Calculated properties

| Crystal | Symmetry | Case | Functional | Remark | Result | measured |
|---|---|---|---|---|---|---|
| trigonal barium gold mercury antimonide Ba3Au2Hg2Sb4 | P-3m1, No. 164 | - | PET-OMAD-S (machine-learned potential) | - | bulk elastic modulus 44 GPa | - |
| tetragonal niobium oxide NbO2 | I4_1/amd, No. 141 | - | r²SCAN | - | atomic volume 11.8 A^3/atom | NbO2 (I41/a): volume 11.69 Å³/atom (diffraction) |
| tetragonal molybdenum chromium rhodium nitride Mo2CrRhN | P4/mmm, No. 123 | - | GGA-PBEsol | - | ρ 9.644 g/cm^3; nearest-neighbor distance averaged over all atoms 2.125 Å; unit-cell edge length a 4.039 Å; c 3.809 Å; mean distance between the rhodium site and the 12 closest atoms 2.802 Å | - |
| Mo2ReS4Se2 | Cm | +0.75% biaxial strain in the (001) plane | r²SCAN+D3(BJ) | doubtful: the average over energy may be far from the value at the Fermi level itself, and can even change the other way | electronic DOS in a window of about ±0.2 eV centered on the Fermi energy 0.550 states/eV per atom | - |
| triclinic magnesium hafnium titanium nitride Mg2HfTiN4 | P-1, No. 2 | P-1 order | HSE06 | doubtful: the cells may differ in a second way, such as a distortion that only some of them made, so their differences needn't come from the stated change | total-energy difference E − E(ordered P2/m) -4.541 meV per atom | - |
| orthorhombic Ti2MoGe2Si4 | C222, No. 21 | +1.5% biaxial strain in the (100) plane | r²SCAN | - | largest Ge–ligand distance in the first coordination shell 2.799 Å; out-of-plane strain ε_⊥ for the (100) orientation -0.548 % | - |
| trigonal AuNi2InSn4 intermetallic | P-3m1, No. 164 | - | HSE06 | - | atomic volume 20.6 A^3/atom | - |
| Mn2Fe3Pt3 | R3m | at 12 GPa | r²SCAN | - | electronic DOS in a window of about ±0.4 eV centered on the Fermi energy 0.580 states/eV per atom; maximum spin magnetic moment on a single atom 3.651 μ_B | - |
| C16H11N3 | P-1 | - | r²SCAN | - | theoretical band-gap energy 2.02 eV | - |
| tetragonal ordered Sn0.8Ge0.2Se | I4, No. 79 | - | MS2 | doubtful | m_h* (harmonic average over directions) 0.188 m0 | - |
| monoclinic barium zirconium tin oxide BaZrSnO5 | C2/c, No. 15 | - | N12-SX | - | theoretical min. direct gap 4.337 eV; median of the energy distribution of optical transitions 10.48 eV | - |
| HfMoSi | P-62m | - | PET-OMat-S (machine-learned potential) | - | atomic volume 16.6 A^3/atom | - |
| orthorhombic NbCoNi intermetallic | Cmcm, No. 63 | - | MACE-MPA-0 (machine-learned potential) | - | bulk elastic modulus 224 GPa | - |
| PdNiCuIn | Pmmm | - | LDA | - | electronic DOS in a window of about ±0.2 eV centered on the Fermi energy 0.294 states/eV per atom; mean Fermi velocity ⟨v_F⟩ 5.087 10⁵ m/s; Hill shear modulus 70.09 GPa; aggregate Young's modulus Y (VRH) 186.3 GPa; ν (Hill average) 0.329; isotropic aggregate V_P 5.090 km/s | - |
| cubic LaMg5 intermetallic | F-43m, No. 216 | - | BEEF-vdW | - | electronic DOS in a window of about ±0.2 eV centered on the Fermi energy 0.587 states/eV per atom | - |
| monoclinic zirconium tantalum tin sulfide ZrTaSn2S8 | P2/m, No. 10 | +1.2% biaxial strain in the (100) plane | r²SCAN+D3(BJ) | - | atomic volume 22.8 A^3/atom | - |